CuPt-ordered GaAlAs2 (space group #160), neutral Va_{Al} defect, 28-atom supercell
functional: HSE06+D3(BJ)
theoretical largest Eg near the Fermi energy: 0.980 eV
theoretical electronic gap between occupied and empty levels: 0.238 eV
total spin magnetic moment of the cell: 3 Bohr magnetons
highest spin magnetic moment among all atomic sites: 0.218 Bohr magnetons

Zn2SSe (space group #115)
functional: HSE06@PBE
theoretical largest Eg near the Fermi energy: 2.501 eV
theoretical electronic gap between occupied and empty levels: 2.501 eV

Sc3AlN4 (space group #166)
functional: PBE
theoretical largest Eg near the Fermi energy: 0.232 eV
theoretical electronic gap between occupied and empty levels: 0.232 eV

corderoite (Hg3S2Cl2) (space group I213), Se substituting for Cl, 12.5% Se
functional: r2SCAN
theoretical largest Eg near the Fermi energy: 0.877 eV
theoretical electronic gap between occupied and empty levels: 0.863 eV
observed: undoped Hg3S2Cl2 (I213): band gap = 2.56 eV (indirect)

InGa2AlO6 (space group #8)
functional: PBEsol
theoretical largest Eg near the Fermi energy: 1.815 eV
theoretical electronic gap between occupied and empty levels: 1.815 eV

layered lithium cobalt oxide (space group #166)
functional: HSEsol
theoretical largest Eg near the Fermi energy: 4.117 eV
theoretical electronic gap between occupied and empty levels: 4.117 eV

chalcopyrite LiInSe2 (space group I-42d), neutral Se-on-Li antisite, 32-atom cell
functional: PBEsol
theoretical largest Eg near the Fermi energy: 0.219 eV
theoretical electronic gap between occupied and empty levels: 0.000 eV
observed: undoped LiInSe2 (Pna21): band gap = 2.83 eV (300 K, UV-vis-NIR transmission)

niobium pentoxide (space group #55)
functional: HSE06@PBE
theoretical largest Eg near the Fermi energy: 4.525 eV
theoretical electronic gap between occupied and empty levels: 4.525 eV
observed: Nb2O5 (amorphous): band gap = 3.4 eV

Al3InN4 (space group Pm-3m), C substituting for N (next to 6 Al), 12.5% C
functional: HSEsol
remark: doubtful
theoretical largest Eg near the Fermi energy: 3.133 eV
total spin magnetic moment of the cell: 0.393 Bohr magnetons
highest spin magnetic moment among all atomic sites: 0.128 Bohr magnetons

AgCd2CCl (space group #6)
functional: r²SCANh
theoretical largest Eg near the Fermi energy: 1.814 eV
theoretical electronic gap between occupied and empty levels: 1.814 eV

Hf3ZrO8 (space group #25), neutral Va_{Hf} defect (site 1 of 2), 24-atom supercell
functional: PBEsol
theoretical largest Eg near the Fermi energy: 2.871 eV
theoretical electronic gap between occupied and empty levels: 0.085 eV

GaAl3N4 (space group #166)
functional: r2SCAN
theoretical largest Eg near the Fermi energy: 3.574 eV
theoretical electronic gap between occupied and empty levels: 3.574 eV
observed: Al0.75Ga0.25N (alloy, wurtzite, P63mc): band gap = 5.25 eV (film, 300 K, deep-UV photoluminescence)

K4HgP2 (space group #166), Na_{K} defect (10-fold site), substituted fraction x = 1/16
functional: LDA
theoretical largest Eg near the Fermi energy: 0.995 eV
theoretical electronic gap between occupied and empty levels: 0.995 eV

sinoite (disilicon dinitride oxide), Bi_{Si} defect, 8.33% Bi-doped
functional: PBE
theoretical largest Eg near the Fermi energy: 2.966 eV
theoretical electronic gap between occupied and empty levels: 0.300 eV

MoSeTe (space group #187), Cr_{Mo} defect (next to 6 Se), substituted fraction x = 1/8
functional: rev-vdW-DF2
remark: doubtful
theoretical largest Eg near the Fermi energy: 0.275 eV
theoretical electronic gap between occupied and empty levels: 0.275 eV

SiGe (space group P-6m2), Sb substituting for Ge, under +0.8% of biaxial strain in the (0001) plane, 1 in 18
functional: PBEsol
theoretical largest Eg near the Fermi energy: 0.259 eV
theoretical electronic gap between occupied and empty levels: 0.000 eV
observed: Si0.5Ge0.5 (alloy, amorphous): optical gap = 1.45 eV (film, hydrogenated a-Si,Ge:H, about 50 at.% Ge, glow discharge, Tauc plot)

LiAlSe2 (space group R-3m), neutral Al vacancy, 28-atom cell
functional: PBEsol
theoretical largest Eg near the Fermi energy: 1.734 eV
theoretical electronic gap between occupied and empty levels: 0.000 eV
observed: undoped LiAlSe2 (Pna21): band gap = 3.6 eV (powder, optical band gap)

La4Se3O4 (space group Amm2)
functional: HSE06@PBE
theoretical largest Eg near the Fermi energy: 1.725 eV
theoretical electronic gap between occupied and empty levels: 1.725 eV
observed: band gap = 1.89 eV (diffuse reflectance)

PbSb2O3S3 (space group #8), neutral Va_{O} defect (site 1 of 2), 27-atom supercell
functional: r²SCAN+rVV10
theoretical largest Eg near the Fermi energy: 1.146 eV
theoretical electronic gap between occupied and empty levels: 1.146 eV

ZnWO4 (space group P2/c), Cu substituting for Zn, 1 in 4
functional: HSE06
remark: doubtful
theoretical largest Eg near the Fermi energy: 2.952 eV

Al2PSb (space group #156), Si_{P} defect, 25% Si-doped
functional: PBEsol
theoretical largest Eg near the Fermi energy: 0.354 eV
theoretical electronic gap between occupied and empty levels: 0.000 eV

SnGeSiN4 (space group Pm), Bi substituting for Si (site 2 of 2), 1 in 4
functional: PBEsol
remark: doubtful
theoretical largest Eg near the Fermi energy: 0.466 eV

anatase-type tin dioxide, P_{O} defect, substituted fraction x = 1/20
functional: HSE06
theoretical largest Eg near the Fermi energy: 1.940 eV
theoretical electronic gap between occupied and empty levels: 1.940 eV
total spin magnetic moment of the cell: 1 Bohr magnetons
highest spin magnetic moment among all atomic sites: 0.463 Bohr magnetons
observed: undoped SnO2 (phase not stated): band gap = 3.6 eV (macroscopic bulk)

Si3C5 (space group #215), N_{Si} defect, substituted fraction x = 1/12
functional: PBEsol
theoretical largest Eg near the Fermi energy: 1.322 eV
theoretical electronic gap between occupied and empty levels: 0.000 eV